DFT-LDA run on TlCdRhCl6 (P312, #149), +1% (10-10) biaxial strain finished: calculated lowest direct bandgap = 1.615 eV
RS-DDH run on Ga4Te3Se (Pm), +3% shear strain between [100] and [010] finished: calculated lowest direct bandgap = 1.220 eV
r2SCAN+rVV10 run on InAl3P3Sb (Pmm2, #25), +1.5% (001) biaxial strain finished: calculated lowest direct bandgap = 1.224 eV
hybrid DFT (HSE06) run on SnSi7 (Pmm2), at 1.5 GPa finished: calculated lowest direct bandgap = 0.922 eV
mTASK run on Sc4S4TeSe (Imm2, #44) finished: calculated lowest direct bandgap = 2.700 eV
hybrid DFT (HSE06) run on SnS2 (Pna21) finished: calculated lowest direct bandgap = 2.864 eV [experiment: SnS2 (P-3m1): smallest direct gap = 2.88 eV (optical measurement)]
HISS+SOC run on Cd4Zn2Se5Te (P3m1, #156), at 2 GPa finished: calculated lowest direct bandgap = 0.782 eV
DFT (PBEsol) run on Ag2AlGaSSe3 (P1) finished: calculated lowest direct bandgap = 0.874 eV
hybrid DFT (HSE06) run on BaSrAg2S2Se (Cm), at 2 GPa finished: calculated lowest direct bandgap = 2.000 eV
rVV10 run on MoO3-II (P21/m), +3% biaxial strain in the (001) plane finished: calculated lowest direct bandgap = 2.894 eV [experiment: MoO3 (orthorhombic alpha-MoO3, Pnma): smallest direct gap = 3.2 eV (nanostructure, diffuse reflectance spectroscopy)]
SG4 run on CsRb2NaF4 (Imm2) finished: calculated lowest direct bandgap = 5.211 eV
DFT (r2SCAN) run on Ba6HfO8 (Fm-3m, #225), at 1 GPa finished: calculated lowest direct bandgap = 2.839 eV
DFT (r2SCAN) run on AgInSe2 (P-4m2, #115), same cell size and shape as AgGaSe2 finished: calculated lowest direct bandgap = 0.396 eV [experiment: unstrained AgInSe2 (I-42d): band gap = 1.18 eV]
DFT-LDA run on YGe2NbO8 (I-4, #82), same cell size and shape as ScGe2NbO8 finished: calculated lowest direct bandgap = 3.033 eV
hybrid DFT (HSE06) run on MgAg2GeSe4 (I-4, #82), +0.8% [100] uniaxial strain finished: calculated lowest direct bandgap = 1.591 eV, strain energy = 0.150 meV/atom, stress along the uniaxial loading direction (positive for tension) = 0.226 GPa
hybrid DFT (HSE06) run on Pb6Se5Te (C2/m, #12) finished: calculated lowest direct bandgap = 0.855 eV
vdW-DF3-opt2 run on rhombohedral Se (R-3), at 4 GPa finished: calculated lowest direct bandgap = 0.683 eV [experiment: Se (P3221) at ambient pressure: smallest direct gap = 1.95 eV (at an unstated temperature)]
WC run on BeZnS2 (Pmn2_1, #31) finished: calculated lowest direct bandgap = 2.750 eV
AM05 run on MgBi2O6 (P42/mnm), +1% uniaxial strain along [001] (remark: doubtful: the k-points may have missed a band edge, or a crossing of bands) finished: calculated lowest direct bandgap = 0.454 eV [experiment: unstrained MgBi2O6 (P42/mnm): optical gap = 1.61 eV (diffuse reflectance)]
MN15-L run on SrAl2Te4 (P4/nbm, #125), -3% biaxial strain in (110), no Poisson relaxation finished: calculated lowest direct bandgap = 1.756 eV
evGW0@r2SCAN run on tetragonal BaO2, -4.5% biaxial strain in (110), no Poisson relaxation finished: calculated lowest direct bandgap = 4.058 eV
HLE16 run on GaSc2In2N5 (C2/m, #12) finished: calculated lowest direct bandgap = 1.708 eV
SOGGA11 run on half-Heusler TiPtGe, uniaxial strain ∥ [001]: +2%, transverse dimensions constant finished: calculated lowest direct bandgap = 1.690 eV
HISS run on AgHg2InSe4 (I-42m, #121), -3% biaxial strain in (001), no Poisson relaxation finished: calculated lowest direct bandgap = 0.874 eV, strain energy = 19.93 meV/atom, average in-plane stress (tensile positive) = -4.074 GPa